First-principles data

With HSE06+D3, we obtain for SrPb$_{3}$S$_{4}$ in Cmmm a theoretical electronic band gap of 1.05 eV. As measured, Gd2Te4O11 (C2/c) has a volume of 14.67 Å³/atom (diffraction). Calculations on Gd$_{2}$Te$_{4}$O$_{11}$ in C2/c with r2SCAN meta-GGA yield a cell volume per atom of 14.9 Å^3/atom. Calculations on Ta$_{2}$S in Pbcm with r2SCAN meta-GGA yield a total magnetic moment per atom of 0.00 μB/atom. With r2SCAN meta-GGA, we obtain for neutral V$_\text{Ga}$ in K$_{2}$NaGaP$_{2}$ in Ibam (Ga-rich) an E$_{f}$ of 3.80 eV. With r2SCAN meta-GGA, we obtain for the (101) surface of TiPtSi in Pnma a work function φ of 4.15 eV. Calculations on Ni$_\text{Al}$ in Al$_{2}$GeTe in I-42d with r2SCAN, against HSE06's band edges yield a donor ionization energy ΔE$_{D}$ from the conduction band edge of 1.45 eV, an acceptor level above the VBM of 0.72 eV and a deepest defect transition level, from the nearer of the VBM and CBM of 0.72 eV. Calculations on Os$_{3}$PtAl$_{4}$ in P4/mmm with r2SCAN meta-GGA yield a bulk elastic modulus of 242 GPa. With r2SCAN meta-GGA, we obtain for a neutral Y vacancy in Y6BiS3 in P21/m a formation energy of a vacancy of the most electropositive element of 1.67 eV and a change in net spin moment caused by a single vacancy of -0.76 μB.